Compound, Space group, Case, Functional, Remark, Result, measured
cubic perovskite potassium magnesium trifluoride, Pm-3m, -, SevenNet-l3i5+D3(BJ) (machine-learned potential), -, lowest optical phonon at the zone centre (negative if imaginary) 150.6 cm⁻¹, -
rutile (titania), -, ε_biax = +0.75% in the (001) plane, GFN1-xTB (tight binding), -, lowest optical phonon at the zone centre (negative if imaginary) -174.2 cm⁻¹, -
WC-type tantalum monocarbide, -, -, PET-MAD-S 1.6 (machine-learned potential), -, lowest optical phonon at the zone centre (negative if imaginary) 429.8 cm⁻¹, -
tetragonal lanthanum cobalt gold silicide La2Co3AuSi4, P-4m2, -, SevenNet-0 (machine-learned potential), -, lowest optical phonon at the zone centre (negative if imaginary) 58.54 cm⁻¹, -
ordered W0.5Mo0.5S2, -, "2D sheet, uniaxial strain of +1.6% parallel to the shortest primitive vector", Stillinger-Weber (force field), -, lowest optical phonon at the zone centre (negative if imaginary) 141.8 cm⁻¹, -
tetragonal platinum monosulfide, P42/mmc, "under biaxial strain of +2% in the (001) plane, other dimensions fixed", SevenNet-0 (machine-learned potential), -, lowest optical phonon at the zone centre (negative if imaginary) 69.24 cm⁻¹, -
tetragonal ordered In0.5Sc0.5N, P4/mmm, -, SevenNet-l3i5 (machine-learned potential), -, lowest optical phonon at the zone centre (negative if imaginary) 147.8 cm⁻¹, -
hexagonal ordered TiSi0.5Ge0.5, P-6m2, "under biaxial strain of -2.4% in the (0001) plane, other dimensions fixed", optB88-vdW, -, lowest optical phonon at the zone centre (negative if imaginary) 186.3 cm⁻¹, -
tetragonal strontium aluminum niobate, P4/mmm, -, PBE, -, lowest optical phonon at the zone centre (negative if imaginary) 66.44 cm⁻¹, -
tetragonal strontium lead zirconium oxide SrPbZr2O6, I-42m, ε_biax = -1.5% in the (001) plane, MACE-MPA-0 (machine-learned potential), -, lowest optical phonon at the zone centre (negative if imaginary) -82.40 cm⁻¹, -
rhombohedral cobalt zirconium titanium oxide Co2ZrTiO6, R3, -, rigid-ion Morse (force field), -, lowest optical phonon at the zone centre (negative if imaginary) 141.8 cm⁻¹, -
rhombohedral lutetium orthoaluminate, R32, same cell size and shape as ScAlO3, PBE, -, lowest optical phonon at the zone centre (negative if imaginary) 136.3 cm⁻¹, -
tetragonal tin iron niobium oxide Sn2FeNbO6, P4/mmm, -, SevenNet-l3i5 (machine-learned potential), -, lowest optical phonon at the zone centre (negative if imaginary) -208.2 cm⁻¹, -
orthorhombic Cd2 Hg2 S1 Se1 Te2, Pmm2, -, Stillinger-Weber (force field), -, lowest optical phonon at the zone centre (negative if imaginary) 51.48 cm⁻¹, -
monoclinic PtNiCo2 intermetallic, C2/m, -, EAM (force field), -, lowest optical phonon at the zone centre (negative if imaginary) 105.0 cm⁻¹, -
BIBO (BiBO), -, uniaxial [001] strain of -1.6%, PBEsol, -, lowest optical phonon at the zone centre (negative if imaginary) 129.5 cm⁻¹; mean electronic relative permittivity 3.535; long-wavelength refractive index (mean over directions) 1.880, "unstrained BiB3O6 (C2): refractive index = 1.7585 (single crystal, least principal value); unstrained BiB3O6 (monoclinic, C2): electronic permittivity = 3.3 (single crystal, along c, 300 K, polarized IR reflectivity)"
TiOS, P3m1, -, vdW-DF, -, lowest optical phonon at the zone centre (negative if imaginary) 183.1 cm⁻¹, -
wurtzite indium(III) arsenide, -, ε_biax = -2.4% in the (11-20) plane, LDA, -, lowest optical phonon at the zone centre (negative if imaginary) 32.34 cm⁻¹, -
rhombohedral Mg2 Se3 Te1 Zn2, R3m, -, PET-OMat-S (machine-learned potential), -, lowest optical phonon at the zone centre (negative if imaginary) 34.44 cm⁻¹, -
monoclinic Al2 B1 In3 N6, Cm, -, SevenNet-0 (machine-learned potential), -, lowest optical phonon at the zone centre (negative if imaginary) -393.6 cm⁻¹, -
anatase-type stannic oxide, -, "under biaxial strain of +2.4% in the (001) plane, other dimensions fixed", r2SCAN, -, lowest optical phonon at the zone centre (negative if imaginary) 143.7 cm⁻¹; mean electronic relative permittivity 3.937; long-wavelength refractive index (mean over directions) 1.984, "unstrained SnO2 (P42/mnm): refractive index = 2 (mean index); unstrained SnO2 (rutile, P42/mnm): electronic permittivity = 4 (directional average)"
tetragonal indium gallium aluminum nitride InGaAl2N4, I-4, "+2.4% strain along the [100] axis, no transverse cell relaxation", r2SCAN+D3(BJ)-ATM, -, lowest optical phonon at the zone centre (negative if imaginary) 182.2 cm⁻¹; mean electronic relative permittivity 5.254; long-wavelength refractive index (mean over directions) 2.292, -
PtPdNi2, C2/m, -, SevenNet-l3i5 (machine-learned potential), -, lowest optical phonon at the zone centre (negative if imaginary) 96.12 cm⁻¹, -
tetragonal ordered W0.5Mo0.5O3, P4/nmm, -, PBE, -, lowest optical phonon at the zone centre (negative if imaginary) -798.3 cm⁻¹, -
Ga2AlAs3, Imm2, -1% biaxial strain in the (001) plane, GFN1-xTB (tight binding), -, lowest optical phonon at the zone centre (negative if imaginary) 58.68 cm⁻¹, -
CoPdNi2Ge4, Pm, -, MACE-MPA-0 (machine-learned potential), -, lowest optical phonon at the zone centre (negative if imaginary) 90.40 cm⁻¹, -
ordered GeS0.5Se0.5, -, "2D sheet, uniaxial strain of +1% in the sheet plane, transverse to the shortest primitive vector", CHGNet 0.3.0 (machine-learned potential), doubtful: it relaxed to a cell whose proportions differ from the given one's by over 8%, lowest optical phonon at the zone centre (negative if imaginary) 59.93 cm⁻¹, -
orthorhombic elemental selenium, Pmma, ε_biax = +1.5% in the (001) plane, PBE+D3(BJ), doubtful: it relaxed to a cell whose proportions differ from the given one's by over 8%, lowest optical phonon at the zone centre (negative if imaginary) -25.04 cm⁻¹, -
Bi2 S1 Te2, -, "2D sheet, uniaxial strain of +1.2% parallel to the shortest primitive vector", PBE, -, lowest optical phonon at the zone centre (negative if imaginary) 32.65 cm⁻¹, -
NaCl-type strontium monotelluride, -, ε_biax = -0.8% in the (001) plane, PBEsol, -, lowest optical phonon at the zone centre (negative if imaginary) 118.9 cm⁻¹, -
tetragonal C1 Cu2 N2, I4/mmm, "under biaxial strain of -2.25% in the (100) plane, other dimensions fixed", vdW-DF-cx, -, lowest optical phonon at the zone centre (negative if imaginary) 67.25 cm⁻¹, -
PbGe5C2, P3m1, -, GFN1-xTB (tight binding), -, lowest optical phonon at the zone centre (negative if imaginary) 13.12 cm⁻¹, -